Simulation summary

- cubic GeCl₄ (germanium tetrachloride) in I-43m: r2SCAN volume per atom 37.9 Å^3/atom [lab value: GeCl4 (P21/c): volume 29.76 Å³/atom (193 K, diffraction)]
- monoclinic HgTa₂S₆ in C2/m: r2SCAN volume per atom 20.4 Å^3/atom
- tetragonal AuPb₃ in I-42m: r2SCAN volume per atom 27.5 Å^3/atom [lab value: volume 26.27 Å³/atom (diffraction)]
- cubic NiCl₂ (nickel chloride) in Fd-3m: PBE volume per atom 20.7 Å^3/atom [lab value: NiCl2 (R-3m): volume 20.31 Å³/atom (diffraction)]
- tetragonal ThCl₄ (thorium tetrachloride) in I4₁/amd: r2SCAN volume per atom 27.7 Å^3/atom [lab value: volume 26.88 Å³/atom (diffraction)]
- monoclinic LaSe₂ (lanthanum diselenide) in P2₁/c: HSE06+D3 volume per atom 24.8 Å^3/atom
- CrIrO4 in P-421m: r2SCAN volume per atom 10.1 Å^3/atom
- hexagonal RbFe₂O₄ in P6₃22: r2SCAN volume per atom 17.0 Å^3/atom
- tetragonal ScGaTa₂O₈ in P-4m2: HSE06 volume per atom 12.6 Å^3/atom
- tetragonal SnF₂ (stannous fluoride) in P4₁2₁2: PBE volume per atom 20.0 Å^3/atom [lab value: SnF2 (P212121): volume 18.11 Å³/atom (diffraction)]
- tetragonal TbPd₂Si₂ in I4/mmm: PBE volume per atom 17.3 Å^3/atom [lab value: volume 16.34 Å³/atom (diffraction)]
- monoclinic Sr₂Pd₂Sb in C2/c: r²SCAN+rVV10 volume per atom 24.7 Å^3/atom